Q: What does PBEsol+SOC give for CoB (P63/mmc) (on the lattice of PtB)?
A: The density of states within about 0.2 eV of the Fermi level is 0.636 states/eV per atom and the largest spin moment on one atom is 0.000 μB.

Task: estimate the BEEF-vdW result for ordered AlSe0.75S0.25 (Cm, #8).
Answer: calculated smallest direct gap 1.898 eV

Q: What does DFT (PBEsol) give for BaCa3Zn4Ge4 (C2/m, #12) (ε = -2.4% along [001], all other strain components zero) (remark: without LO-TO splitting)?
A: The highest zone-center phonon frequency is 252 cm⁻¹.

Task: estimate the HSE06 hybrid DFT result for Ge7S5SeTe (R3m).
Answer: formation energy -0.12 eV per atom

Task: estimate the r2SCAN meta-GGA result for MoSnSSe3 (P3m1, #156) (at 1.5 GPa).
Answer: density of states within about 0.2 eV of the Fermi level 0.254 states/eV per atom

Task: estimate the HSEsol result for BaMg2O3 (Immm, #71).
Answer: calculated smallest direct gap 4.812 eV

Q: What does r2SCAN meta-GGA give for CaReF6 (R-3, #148)?
A: The largest spin moment on one atom is 1.783 μB.

Task: estimate the r2SCAN meta-GGA result for BaSrMgB2S6 (Cm, #8) (+2% biaxial strain parallel to (100), zero out-of-plane strain) (remark: without LO-TO splitting).
Answer: highest zone-center phonon frequency 846 cm⁻¹

Task: estimate the PET-OMat-S (machine-learned potential) result for Sn4AsBr5 (C2/m, #12).
Answer: volume 35.8 Å³ per atom

Task: estimate the DFT (PBEsol) result for TiZn3Ga3 (R-3m, #166).
Answer: volume 16.2 Å³ per atom

Q: What does optPBE-vdW give for SnGe (P-6m2) (-3% uniaxial strain along [0001])?
A: The volume is 29.6 Å³ per atom.

Q: What does HSE12 give for Zr2InN (P6_3/mmc, #194) (+2% isotropic strain within the (11-20) plane)?
A: The volume is 17.7 Å³ per atom.

Task: estimate the PET-OMAD-S (machine-learned potential) result for Ag2ZnPbS2Te2 (Fmm2, #42).
Answer: shear modulus (Hill average) 11.12 GPa, Young's modulus (Hill average) 30.77 GPa, Poisson's ratio (Hill average) 0.384, longitudinal speed of sound in a polycrystal 3.069 km/s, transverse speed of sound in a polycrystal 1.332 km/s and elastic Debye temperature 149.8 K

Q: What does HSE06 hybrid DFT give for YRu2Ga2C (P4/mmm, #123)?
A: The calculated band gap is 0.00 eV.

Task: estimate the r2SCAN+D3(BJ) result for skippenite (Bi2Se2Te) (R-3m, #166) (+1.5% biaxial strain parallel to (0001), zero out-of-plane strain) (remark: without LO-TO splitting).
Answer: highest zone-center phonon frequency 165 cm⁻¹
When unstrained Bi2Se2Te (rhombohedral tetradymite-type, R-3m) is measured, the highest zone-centre phonon is 159 cm⁻¹ (300 K, polarised micro-Raman).

Q: What does v2-sregTM give for HfSTe (P-6m2)?
A: The density of states within about 0.2 eV of the Fermi level is 0.415 states/eV per atom.